Simulation summary

DFT (PBEsol) predicts that SnSi2O6 in C2, No. 5 has a volume per atom of 14.2 Å³ per atom. rev-vdW-DF2 gives PbWS3Se in P3m1, No. 156 a density of 7.199 g/cc, an average nearest-neighbor distance of 2.595 Å, an a-axis lattice constant of 3.499 Å, a lattice constant c of 12.32 Å and an average distance from the Pb site to its 6 nearest neighbors of 2.759 Å. r2SCAN meta-GGA gives InBNSb in P3m1, No. 156 (+2.4% isotropic strain within the (0001) plane) a volume per atom of 18.1 Å³ per atom. PBE+D3(BJ) gives monoclinic InSe in C2/m, No. 12 (+2.25% axial strain in the [010] direction) a strain energy per atom of 2.045 meV atom⁻¹ and a longitudinal stress in uniaxial tension (+) or compression (−) of 1.120 GPa. DFT (PBEsol) predicts that ordered Sn0.25Ge0.75Te in Cm, No. 8 has a heat of formation of -0.14 eV per atom. DFT (PBEsol) predicts that a sheet of Bi5SbSeTe8 (-2% biaxial strain in its plane) has an electron effective mass m* of 0.10 mₑ. DFT-LDA predicts that an ultrathin sheet of ordered Hf0.5Zr0.5SnSe4 (uniaxial Δa/a_0 = +1.2%, with a the shortest lattice vector) has a strain energy per atom of 0.745 meV atom⁻¹ and a σ_2D (uniaxial, tensile positive) of 0.663 N/m. r2SCAN meta-GGA predicts that ZnPbO2 in P4mm, No. 99 has a density of 7.419 g/cc, an average nearest-neighbor distance of 2.097 Å, an a-axis lattice constant of 3.969 Å, a lattice constant c of 4.328 Å and an average distance from the O site to its 2 nearest neighbors of 2.016 Å. WC gives MgCdCuO3 in Cmcm (remark: doubtful: it includes the strain energy of another functional's geometry) a heat of formation of -1.41 eV per atom. WC predicts that ScHfCo4 in F-43m, No. 216 has an electronic DOS in a window of about ±0.2 eV centered on the Fermi energy of 1.103 states/eV per atom. MACE-MPA-0 (machine-learned potential) predicts that CdB2TiO6 in R-3, No. 148 has a modulus of rigidity (Hill average) of 59.27 GPa, a Hill Young's modulus E_H of 154.0 GPa, an elastic stiffness coefficient c11 of 291.2 GPa, an elastic stiffness coefficient c12 of 109.1 GPa, an elastic stiffness coefficient c13 of 76.15 GPa and an elastic stiffness coefficient c33 of 138.6 GPa. HSE06@PBE gives Ca3PSb in Pmm2, No. 25 (ε_biax = -2.25% in the (010) plane, all other strains zero) a calculated E_g (direct) of 0.801 eV. HSE06 hybrid DFT gives GaScAl2O6 in Imm2 a calculated band gap of 4.47 eV. r2SCAN meta-GGA predicts that KInP2S7 in C2, No. 5 (-3% isotropic strain within the (010) plane) has a calculated band gap of 2.52 eV. DFT (PBE) predicts that ordered Hf1.5Zr1.5N2 in Cm, No. 8 (remark: doubtful: it includes the strain energy of another functional's geometry) has a heat of formation of -1.51 eV per atom. DFT (PBE) predicts that Zr3Si5Ge8 in Pmm2, No. 25 has a heat of formation of 0.22 eV per atom. In the lab, CuCr2Se4 (Fd-3m) shows an ordered moment of 2.3179 μB (spinel, for Cr, 298 K, B site). HSE06 hybrid DFT predicts that spinel CuCr2Se4 has a largest local spin magnetic moment μ_spin of 3.161 μ_B. r2SCAN+D3(BJ) gives GeS2 in Ibam (+2.4% biaxial strain in the (001) plane, other dimensions held) an electron effective mass m* of 0.71 mₑ. PET-MAD-S 1.6+D3(BJ) (machine-learned potential) predicts that ordered Ga0.875Al0.125P in P3m1, No. 156 (-2% isotropic strain within the (0001) plane) has a volume per atom of 19.4 Å³ per atom. HSE06 hybrid DFT gives Ca2Cr2O5 in Pbam, No. 55 (+2% isotropic strain within the (001) plane) (remark: not the ground state) a net magnetic moment μ of 0.67 μ_B/atom. PBE+D3(BJ) gives ZrSnSe4 in P-3m1 (-2% biaxial strain in the (0001) plane) a volume per atom of 24.2 Å³ per atom. DFT-LDA gives GeBi2I2 in R-3m, No. 166 (+2.4% isotropic strain within the (0001) plane) a calculated band gap of 0.00 eV. PW91 gives Ag2CuSn in Pmm2, No. 25 a volume per atom of 18.0 Å³ per atom. DFT (PBEsol) gives Fe2CuNi in R-3m a heat of formation of 0.09 eV per atom. r2SCAN meta-GGA gives WMo2N3 in C2/m, No. 12 (under +3.6% shear between [100] and [010]) an electronic DOS in a window of about ±0.4 eV centered on the Fermi energy of 0.448 states/eV per atom, a strain energy per atom of 10.55 meV atom⁻¹ and a shear stress component of 9.385 GPa. When unstrained ZnF2 (P42/mnm) is measured, the volume is 11.55 Å³/atom (diffraction). PET-OMat-S (machine-learned potential) gives rutile ZnF2 (-1.5% axial strain in the [001] direction) a volume per atom of 12.2 Å³ per atom. rev-vdW-DF2 gives In5Ga3Se8 in P3m1 (+1.2% shear strain between [0001] and [1-100]) a strain energy per atom of 0.119 meV atom⁻¹ and a shear stress component of 0.113 GPa. DFT (PBE) predicts that Ni2AuSn in P4/mmm, No. 123 (ε_biax = +3.6% in the (001) plane, all other strains zero) has a calculated band gap of 0.00 eV. DFT-LDA gives CdCl2 in R-3m a lowest q = 0 optical phonon frequency ν_opt (minus sign if imaginary) of 136.7 cm^-1. Experimentally, unstrained MnPS3 (monoclinic layered, antiferromagnetic, C2/m) has an ordered moment of 4.43 μB (for Mn, neutron powder diffraction). DFT-LDA gives MnPS3 in C2/m (-4.5% uniaxial strain along [100]) a largest local spin magnetic moment μ_spin of 3.946 μ_B. PET-MAD-S 1.6 (machine-learned potential) predicts that Nb4CN3 in Pmm2, No. 25 (under +3.38% shear between [100] and [001]) has a strain energy per atom of 6.487 meV atom⁻¹ and a shear stress component of 5.622 GPa. DFT (PBE) gives an ultrathin sheet of SnSe (ε_biax = +2% in plane) an average nearest-neighbor distance of 2.719 Å, a vertical height h between the lowest and highest atoms of 2.753 Å and a minimum first-shell distance around Se of 2.719 Å.